DFT results

At the r2SCAN+D3(BJ)-ATM level, ZrSn$_3$S$_8$ (space group R$\bar{3}$m) (+1.6% strain along [0001], no Poisson relaxation) shows an elastic strain energy of 1.646 meV per atom and an applied uniaxial stress (σ > 0 for tension) of 1.397 GPa.

At the DFT (PBE) level, In$_2$AlGaO$_6$ (space group R3) shows a volume of 11 A^3/atom.

According to SevenNet-0 (machine-learned potential), rock salt InN (P = 10 GPa) has a volume of 12 A^3/atom. In the lab, InN (P63mc) at ambient pressure shows a volume of 15.39 Å³/atom (diffraction).

At the MACE-MPA-0 (machine-learned potential) level, Ru$_5$Pt$_3$ (space group P$\bar{6}$m2) shows a volume of 15 A^3/atom.

According to DFT (PBE), a sheet of HfZr2Se5Te has a valence band maximum below the vacuum level of 5.1 eV.

At the DFT (PBE) level, Mo3IrO8 (space group R-3) (-0.8% biaxial strain in the (0001) plane) shows a volume of 10 A^3/atom.

According to PBE+D3(BJ), InOBr (space group Pmmn) (under uniaxial strain of +4.5% in the [010] direction) (remark: without LO-TO splitting) has a highest Γ-point phonon frequency of 527 cm-1.

According to DFT (PBEsol), Nb$_2$O$_4$Se (space group C2/m) (P = 6 GPa) has a volume of 20 A^3/atom.

At the SevenNet-l3i5 (machine-learned potential) level, Pb3ZrSn2O9 (space group Pmm2) (remark: without LO-TO splitting) shows a highest Γ-point phonon frequency of 669 cm-1.

At the MACE-MPA-0 (machine-learned potential) level, SrHf3O6 (space group R32) (remark: without LO-TO splitting) shows a highest Γ-point phonon frequency of 653 cm-1.

At the SevenNet-l3i5 (machine-learned potential) level, Ni3Cu3InBi (space group Pm) (+1% biaxial strain in the (001) plane, other dimensions held) (remark: doubtful: it relaxed to a cell whose proportions differ from the given one's by over 8%) shows an elastic strain energy of 2.169 meV per atom and a direction-averaged in-plane stress σ$_{ip}$ (positive for tension) of 2.325 GPa.

According to PBE+D3(BJ), WMo$_3$S$_6$Se$_2$ (space group Cm) (P = 6 GPa) (remark: doubtful) has a CBM effective mass of 0.46 m₀.